DFT results

Task: estimate the DFT-HSE06 result for Sc2GeO4 (space group R-3m).
Answer: calculated E_g^dir 3.291 eV

Q: What does HSE12s give for cubic inverse perovskite Ca3GeO (+2% equibiaxial strain in (001))?
A: The calculated E_g^dir is 0.334 eV.
When unstrained Ca3GeO (Imma) is measured, the band gap is 0.8 eV (powder, diffuse reflectance).

Q: What does DFT-r2SCAN give for BeMg3S2Te2 (space group R3m)?
A: The calculated E_g^dir is 2.133 eV.

Task: estimate the HSE06+D3 result for Pb4H6Cl10Si4 (space group P-1) (at a pressure of 4.5 GPa).
Answer: calculated E_g^dir 2.627 eV

Q: What does GW (G0W0@PBE) give for RbPbAs (space group P63mc) (remark: doubtful: the result may have an error that comes from the set-up or the analysis)?
A: The calculated E_g^dir is 0.843 eV.

Task: estimate the B3LYP result for Ge3P4 (space group P-43m).
Answer: calculated E_g^dir 1.481 eV

Q: What does DFT-HSE06 give for BaSn3S4 (space group Cmmm)?
A: The calculated E_g^dir is 0.373 eV.

Q: What does GW (G0W0@r2SCAN) give for C30H18 (space group P21/c)?
A: The calculated E_g^dir is 4.180 eV.

Q: What does HSE06+D3(BJ) give for C4H4GaI3N2 (space group P-1)?
A: The calculated E_g^dir is 3.347 eV and the hole effective mass (harmonic mean over directions) is 1.969 m0.

Q: What does vdW-DF2 give for BaMg3O4 (space group Cmmm)?
A: The calculated E_g^dir is 1.990 eV.

Task: estimate the DFT-HSE06 result for BaPbTi2O6 (space group Pmm2) (on the lattice of BaPbSn2O6).
Answer: calculated E_g^dir 3.269 eV

Task: estimate the DFT (LDA) result for Na4GaCl5 (space group C2/m) (+2% biaxial strain in the (001) plane).
Answer: calculated E_g^dir 3.835 eV

Task: estimate the evGW0@r2SCAN result for C2H2Cl4 (space group P21/c).
Answer: calculated E_g^dir 9.048 eV

Task: estimate the r2SCANh result for SnIBr2 (space group C2/m) (-3% equibiaxial strain in (001)).
Answer: calculated E_g^dir 3.107 eV

Q: What does DFT-HSE06 give for Pb3MgSe4 (space group R-3m) (uniaxial strain ∥ [1-100]: +1.5%, transverse dimensions constant)?
A: The calculated E_g^dir is 0.959 eV.

Q: What does vdW-DF-cx give for Cd3Zn5S6Se2 (space group P3m1)?
A: The calculated E_g^dir is 0.929 eV.

Q: What does DFT-r2SCAN give for In2PbZrO6 (space group R3) (on the lattice of Sc2PbZrO6)?
A: The calculated E_g^dir is 3.472 eV.

Task: estimate the HSE06+D3 result for C4H12Ag2N4O8Pt (space group P21/c) (at a pressure of 1 GPa).
Answer: calculated E_g^dir 2.824 eV

Q: What does DFT-HSE06 give for Cs4Na4Tl4BiSb3 (space group R3m)?
A: The calculated E_g^dir is 1.135 eV.

Task: estimate the TASK result for Ba2ScBiO6 (space group R-3).
Answer: calculated E_g^dir 2.787 eV

Q: What does DFT-HSE06 give for NaCaTlSn (space group F-43m)?
A: The calculated E_g^dir is 0.539 eV.

Q: What does vdW-DF-cx give for K2NiF4-type Sr2TiO4 (+1.5% equibiaxial strain in (001))?
A: The calculated E_g^dir is 2.120 eV.

Task: estimate the HSE06+D3(BJ) result for W3Se4STe (space group Cm) (at 4 GPa).
Answer: calculated E_g^dir 2.024 eV

Task: estimate the DFT-HSE06 result for kesterite Cu2ZnGeTe4.
Answer: calculated E_g^dir 0.737 eV

Task: estimate the DFT (LDA) result for Mg3S2Se (space group P63mc).
Answer: calculated E_g^dir 2.679 eV

Q: What does r2SCAN+D4+SOC give for Mg8SeTe7 (space group Pmm2)?
A: The calculated E_g^dir is 2.619 eV.

Task: estimate the DFT-HSE06 result for CdMg2ZnTe4 (space group Pmm2).
Answer: calculated E_g^dir 2.361 eV

Task: estimate the DFT (LDA) result for BaLiBi (space group P63/mmc) (+1.8% shear strain between [0001] and [1-100]).
Answer: calculated E_g^dir 0.628 eV

Task: estimate the GW (G0W0@r2SCAN) result for In3GaSe4 (space group R3m) (+2% biaxial strain in the (0001) plane).
Answer: calculated E_g^dir 0.959 eV

Task: estimate the r2SCAN0 result for Cu2HgIn2Se5 (space group Cm).
Answer: calculated E_g^dir 1.169 eV

Task: estimate the DFT-HSE06 result for VCoNiSi3 (space group R3m) (ε_[1-100] = +2.25%, uniaxial).
Answer: calculated E_g^dir 1.264 eV and median energy of optical transitions 3.012 eV

Task: estimate the DD-r2SCANH result for rocksalt TlCl (-2% equibiaxial strain in (110)).
Answer: calculated E_g^dir 3.472 eV
Experiment gives unstrained TlCl (Pm-3m) a smallest direct gap of 3.42 eV.